Simulation summary

| Crystal | Symmetry | Functional | Volume per atom [Å3/atom] | measured |
|---|---|---|---|---|
| Ce₂Te₇O₁₇Br₂ | No. 13 | r²SCAN | 18.1 | volume = 17.67 Å³/atom (100 K, diffraction) |